Simulation summary

1. lithium zinc phosphide (P63mc, No. 186): PET-OMat-S (machine-learned potential) (remark: without LO-TO splitting) highest phonon wavenumber at q = 0 (without LO–TO splitting) 321 cm^-1; vs observed: LiZnP (F-43m): highest zone-centre phonon 363 cm⁻¹ (Raman scattering)
2. LaYW2N6 (Amm2): optB88-vdW ΔH_f -1.28 eV atom⁻¹
3. RbYS2 (R-3m, No. 166), under 1 GPa: PBEsol frequency of the lowest Γ-point optical mode (negative values denote imaginary frequencies) 82.31 cm^-1, Tr(κ_L)/3 at room temperature 4.784 W/mK, phonon thermal conductivity κ_ph in the plane normal to c at room temperature 5.344 W/mK, c-axis phonon thermal conductivity κ_ph at room temperature 3.663 W/mK, average lattice thermal conductivity of the isotopically pure crystal at room temperature 4.837 W/mK
4. Ca2SbI (R-3m, No. 166): LDA (remark: without LO-TO splitting) highest phonon wavenumber at q = 0 (without LO–TO splitting) 218 cm^-1